With GGA-PBEsol, we obtain for lead ruthenium oxide (PbRuO4) (P-42_1m) (-1% (100) biaxial strain) (remark: doubtful: the average over energy may be far from the value at the Fermi level itself, and can even change the other way) a density of states within about 0.4 eV of the Fermi level of 0.432 states/eV per atom.
With LCBOP (force field), we obtain for lonsdaleite (C) (-1% (0001) biaxial strain) a lowest optical phonon at the zone centre (negative if imaginary) of 707.0 cm⁻¹.
Calculations on Zr2Mo2C3Si (P6_3mc) with GGA-PBEsol yield a lowest optical phonon at the zone centre (negative if imaginary) of 62.84 cm⁻¹.
With GGA-PBE, we obtain for Ba3Sn2O7 (I4/mmm) a density of 6.620 g/cm³, a mean distance to the nearest neighbour of 2.255 Å, a lattice constant a of 4.198 Å, a lattice constant c of 21.67 Å and a mean distance from the Sn site to its 6 nearest neighbours of 2.096 Å. In the lab, Ba3Sn2O7 (I4/mmm) shows a = 4.129, c = 21.46 Å (powder).
With GGA-PBE, we obtain for KRbAl2Ge2O8 (P3) (+1% (0001) biaxial strain) a volume of 16.7 Å³/atom.
Calculations on ordered W0.5Mo0.5Te2 (P-6m2) with LDA yield an elastic constant C33 of 52.36 GPa, an elastic constant C44 of 26.00 GPa and a Poisson's ratio (Hill average) of 0.176.
With SevenNet-0 (machine-learned potential), we obtain for yttrium cobalt oxide (YCoO3) (R3c) (remark: without LO-TO splitting) a highest zone-center phonon frequency of 437 cm-1.
Calculations on PbMgSSe (P4/mmm) with PET-OMat-S (machine-learned potential) yield an elastic constant C44 of 22.97 GPa, a Poisson's ratio (Hill average) of 0.257, a longitudinal speed of sound in a polycrystal of 4.081 km/s, a transverse speed of sound in a polycrystal of 2.335 km/s and an elastic Debye temperature of 264.9 K.